Task: estimate the Boltzmann equation in PET-MAD (on a structure that the potential relaxed and DFT didn't) result for Na₂InO₂F (No. 164) (temperature: 300).
Answer: mean lattice thermal conductivity at 300 K by the Boltzmann equation in a learned potential 8.10 W/(m K), lattice thermal conductivity in its best direction at 300 K by the Boltzmann equation in a learned potential 10.60 W/(m K), lattice thermal conductivity in its worst direction at 300 K by the Boltzmann equation in a learned potential 3.10 W/(m K), ratio of the best direction's lattice thermal conductivity to the worst's at 300 K by the Boltzmann equation in a learned potential 3.37, mean lattice thermal conductivity with one isotope of each element at 300 K by the Boltzmann equation in a learned potential 8.10 W/(m K) and mean width of the phonons, as a share of their frequency, at 300 K by the Boltzmann equation in a learned potential 2.7 %

Q: What does r²SCAN give for YAlGe (No. 187)?
A: The volume is 20.7 Å³/atom.
Experiment gives YAlGe (Cmcm) a volume of 20.31 Å³/atom (diffraction).